Computed values

| Compound | Symmetry | Case | Method | Computed bandgap [eV] | measured |
|---|---|---|---|---|---|
| fergusonite LaNbO4 | C2/c | -2% biaxial strain in the (010) plane | r2SCANh | 5.09 | unstrained LaNbO4 (monoclinic fergusonite, C2/c): band gap 4.35 eV (powder, UV-vis diffuse reflectance) |
| AgRuW₂ | Cmmm | - | HSE06 hybrid DFT | 0.00 | - |
| Sr2YAgSe4 | P2/m | at 2 GPa | HSE06 hybrid DFT | 1.53 | - |
| Hf₃PtSe₈ | P3̄m1 | (0001) in-plane biaxial strain of +1.6% | HSE06+D3(BJ) | 0.37 | - |